Simulation summary

r2SCAN+rVV10 run on C2GeSi in R3m finished: a = 2.895 Å, cell length c = 39.63 Å, calculated density = 4.320 g/cm3, mean nearest-neighbour (NN) spacing = 1.848 Å, min. Si–1NN distance = 1.812 Å, longest center-to-vertex distance in the Si coordination polyhedron = 1.850 Å
PBEsol0 run on ordered Bi2Te2Se0.5S0.5 in P2/m, -2.25% strain along the [010] axis, no transverse cell relaxation finished: calculated band-gap energy = 1.38 eV
HSE06+D3(BJ) run on TlHO in P-1, on the lattice of InHO finished: calculated band-gap energy = 0.88 eV
r2SCAN+SOC run on zirconium niobium magnesium carbide (Zr3NbMg2C2) in P-6m2 finished: mean density of states in a window of roughly ±0.4 eV centred on EF = 0.623 states/eV per atom, configurational energy relative to the ordered P3m1 structure containing 17% unlike pairs = -6.629 meV per atom
HSE06+D3 run on Sn3Pt2S7Se3 in P3m1 finished: calculated min. direct gap = 1.686 eV
HSEsol run on BiFe2AlO6 in P4/mmm finished: highest spin magnetic moment among all atomic sites = 4.039 μ_B
DFT (PBEsol) run on Ba2SrMgS4 in P2/m finished: lowest zone-center optical phonon frequency (negative if imaginary) = 44.91 cm^-1
EAM (force field) run on intermetallic Ni3Fe in Pmmm finished: bulk modulus B0 = 249 GPa
HISS run on intermetallic Ti4CoNiAl5 in Pm, under biaxial strain of -3% in the (010) plane, other dimensions fixed finished: calculated band-gap energy = 0.00 eV
BLYP run on scandium silver tin selenide (ScAgSn2Se4) in P1 (remark: doubtful: it includes the strain energy of another functional's geometry) finished: E_form = -0.75 eV/atom
r2SCAN meta-GGA run on α-cadmium diphosphide, (100) biaxial strain, ε = +2% finished: volume = 23.9 Å3/atom [expt.: unstrained CdP2 (Pna21): volume 23.07 Å³/atom (diffraction)]
rMS-RPBEl run on indium cobalt gallium fluoride (InCoGaF6) in C2 finished: highest spin magnetic moment among all atomic sites = 2.755 μ_B
G0W0+BSE run on C4H11NO2S in Pmn21 finished: binding energy of the first direct exciton = 1.734 eV, EX (lowest bright state) = 7.921 eV, real part of the complex refractive index at 589 nm with excitonic effects = 1.577
HSE12 run on intermetallic YFeCd5 in P4/mmm, (110) biaxial strain, ε = +0.8% (remark: not the ground state) finished: magnetic moment = 0.00 μB/atom
TM run on intermetallic Y2AuCu in Pmc2_1 finished: mean density of states in a window of roughly ±0.2 eV centred on EF = 0.795 states/eV per atom
DFT (PBEsol) run on fcc silver finished: calculated density = 10.78 g/cm3, mean nearest-neighbour (NN) spacing = 2.865 Å, a = 4.051 Å, avg. NN distance at the Ag site (12 neighbors) = 2.865 Å [expt.: density 10.5 g/cm³ (bulk), a = 4.078 Å (fcc, 293 K)]